Calculated properties

## Cu2MnAl Heusler alloy
PBE+D3 results
unit-cell edge length a: 5.844 Å
expt.: a = 5.9 Å

## Cu1 Nb3 O8 (#14)
r²SCAN+D3 results
unit-cell edge length a: 7.488 Å
lattice parameter b: 5.036 Å
unit-cell edge length c: 15.252 Å
angle between the a and c axes: 107.43 degrees
expt.: a = 7.536 Å (powder X-ray diffraction, on the paper's own axes)

## L12 ThRh3
optB88-vdW results
unit-cell edge length a: 4.135 Å
expt.: a = 4.11 Å (AuCu3 type, polycrystal, 298 K, about 2% off stoichiometry, Rh-poor, X-ray powder diffraction)

## In1 Rb1 S2 (#15)
DFT-r2SCAN results
unit-cell edge length a: 11.177 Å
lattice parameter b: 11.177 Å
unit-cell edge length c: 15.716 Å
angle between the a and c axes: 100.31 degrees
expt.: a = 11.065, b = 11.064, c = 15.58 Å (single crystal, 153 K, single-crystal X-ray diffraction, on the paper's own axes)